Calculated properties

BeHg4Te5 (space group Cm)
functional: GGA-PBEsol
cell volume per atom: 32.1 Å3/atom

Y2Ru4BCP2 (space group C2/m)
functional: optPBE-vdW
cell volume per atom: 15.1 Å3/atom

CoCrO4 (space group Cmcm)
functional: r²SCAN
cell volume per atom: 11.7 Å3/atom
experiment: volume = 11.92 Å³/atom (diffraction)

HfTiPt2Se8 (space group C2)
functional: rVV10
cell volume per atom: 23.7 Å3/atom